crystal, symmetry, lab value, functional, volume [Å³ per atom]
AgGaSi2As2P2, "P-4, #81", -, r²SCAN, 20.9
MgSnAsP, "R3m, #160", -, r²SCAN, 20.9
calcium pyrovanadate, "C2/m, #12", -, r²SCAN, 14.7
bismuth monotelluride, "R-3m, #166", BiTe (P-3m1): volume = 33.94 Å³/atom (diffraction), r2SCAN+rVV10, 33.1